R-phase FeBiO3, Te_Fe, 1 in 8
functional: r2SCAN+rVV10
M_tot per cell: 4.002 μB
maximum local spin moment: 3.858 μB

Hf2Zr2S7Te [Pm], Cl substituting for S (site 3 of 7), 1 in 14
functional: HSE06+D3(BJ)
remark: doubtful: it includes the strain energy of another functional's geometry
ΔE_sub: 0.17 eV

Cu4Ag2Ni [I4mm], (100) surface plane, 5.5 Å film
functional: DFT (LDA)
remark: doubtful: the cells may differ in a second way, such as a distortion that only some of them made, so their differences needn't come from the stated change
work function φ: 4.64 eV

SnPb5S4Se2 [P-3m1], (10-10) surface plane, 7.3 Å film
functional: SOGGA
calculated minimum direct band gap: 0.908 eV

In7NAs6 [R3m], Va_In^{0} (site 1 of 7), 42-atom cell, from the pure elements
functional: DFT-r2SCAN
formation energy E_f: 3.80 eV

InZnMoF6 [P312], Va_F^{0}, 27-atom cell
functional: DFT-PBEsol
mean outward relaxation of the nearest neighbours around the defect: -0.098 Å
maximum host-atom displacement Δr_max: 0.944 Å

NiV4Ta [Cmmm]
functional: DFT-PBEsol
remark: doubtful: the cell and its end members may not have kept one structure
energy of mixing ΔE_mix (reference states: V5Ni and Ta5Ni, both in space group Cmmm): 16.63 meV per atom

ZrMoSeTe3 [P3m1], P substituting for Te (site 3 of 3), 1 in 12
functional: OFR2
remark: doubtful: it includes the strain energy of another functional's geometry
ΔE_sub: 1.03 eV

KNaLi2Ti2Cr2Se8 [C2/m]
functional: DFT-HSE06
net magnetic moment μ: 0.50 μB per atom

Al2Ga3B3P8 [P222], Va_P^{0} (next to 1 B), 32-atom cell
functional: DFT-PBEsol
remark: doubtful
M_tot per cell: 0.325 μB
maximum local spin moment: 0.030 μB

1T-TiTe2 [P-3m1]
functional: HSE06+D3(BJ)
calculated energy band gap: 0.00 eV
experimental value: band gap 0 eV (metallic, no gap)

Cu2Ag2Co3 [R3m]
functional: DFT-PBEsol
remark: without LO-TO splitting
highest-frequency Γ mode without LO–TO splitting: 303 cm⁻¹

Te4O4Se3S [Cm]
functional: r2SCAN+D3(BJ)
formation energy from the elements: -0.52 eV/atom

BaAlSnH [P3m1], (11-20) surface, 6.9 Å film
functional: DFT-HSE06
calculated minimum direct band gap: 0.842 eV

Ga3MnLa3Ge2 [P-62m], (10-10) surface plane, 18.7 Å film
functional: WC
remark: not the ground state
density of electronic states g(E) within roughly 0.2 eV on either side of the Fermi level: 0.617 states/eV per atom
spin polarization near the Fermi level: -24.54 %
maximum local spin moment: 3.058 μB

Y2SiSe [P4/mmm], B_i^{0}, 32-atom cell, from the pure elements
functional: DFT-PBEsol
formation energy E_f: 1.32 eV

NiFeTi4 [Cmmm], (010) surface plane, 14.3 Å film
functional: DFT-PBEsol
work function φ: 3.87 eV

GaAlIn6Sb8 [Amm2]
functional: DFT-r2SCAN
calculated energy band gap: 0.23 eV

Ta2ZrHfTe8 [P-3m1]
functional: r2SCAN+D3(BJ)
lattice parameter a: 3.827 Å
unit-cell edge length c: 27.22 Å

RuMn3S6 [R-3], neutral Mn vacancy (site 2 of 2), 30-atom cell
functional: DFT-PBEsol
remark: not the ground state
mean outward relaxation of the nearest neighbours around the defect: -0.014 Å
maximum host-atom displacement Δr_max: 0.207 Å

FeTa5 [P4/mmm], (110) surface plane, 9.0 Å film
functional: DFT-r2SCAN
density of electronic states g(E) within roughly 0.2 eV on either side of the Fermi level: 0.946 states/eV per atom
spin polarization near the Fermi level: -4.41 %
maximum local spin moment: 2.191 μB

PdSn2 [Fm-3m]
functional: DFT (LDA)
atomic volume: 22.2 A^3/atom
experimental value: PdSn2 (I41/acd): volume 21.37 Å³/atom (diffraction)

Ag5NiIr [Cm]
functional: DFT-r2SCAN
formation energy from the elements: 0.30 eV/atom

V2MoAl [P42/mmc], Cr substituting for Mo, 1 in 8
functional: DFT-HSE06
density of electronic states g(E) within roughly 0.4 eV on either side of the Fermi level: 0.708 states/eV per atom

Ga3In3STe5 [Cm], 2D sheet, 2 layers
functional: r2SCAN+D4
remark: doubtful
ionization potential (IP): 5.24 eV

Ti3Sn [Pm-3n], neutral Ti vacancy, 32-atom cell
functional: DFT-r2SCAN
mean outward relaxation of the nearest neighbours around the defect: 0.004 Å
maximum host-atom displacement Δr_max: 0.176 Å

SnAg2BeTe4 [I-42m]
functional: DFT-PBEsol
remark: without LO-TO splitting
highest-frequency Γ mode without LO–TO splitting: 463 cm⁻¹

AgCuPt3W [I4/mmm]
functional: PET-OMAD-S (machine-learned potential)
aggregate shear-wave velocity VS: 2.115 km/s
elastic-constant Debye temperature TD: 288.1 K

Ga2BP3 [Cm], (010) surface plane, 5.4 Å film
functional: DFT (LDA)
remark: doubtful: it includes the strain energy of another functional's geometry
surface energy σ: 1.14 J/m^2

Rh6B2Sn3Bi2 [P-62m], Ag_Rh, 1 in 12
functional: DFT-r2SCAN
density of electronic states g(E) within roughly 0.4 eV on either side of the Fermi level: 0.431 states/eV per atom

AlMn [I4_1/amd], (101) surface plane, 9.9 Å film
functional: DFT-PBEsol
mean distance to the closest neighbouring atom: 2.550 Å
separation of the film's two opposite outermost atomic planes: 8.919 Å
smallest interatomic separation: 2.528 Å

MnTiF6 [Fm-3m], neutral He interstitial, 32-atom cell, from the pure elements
functional: DFT-PBEsol
formation energy E_f: 0.06 eV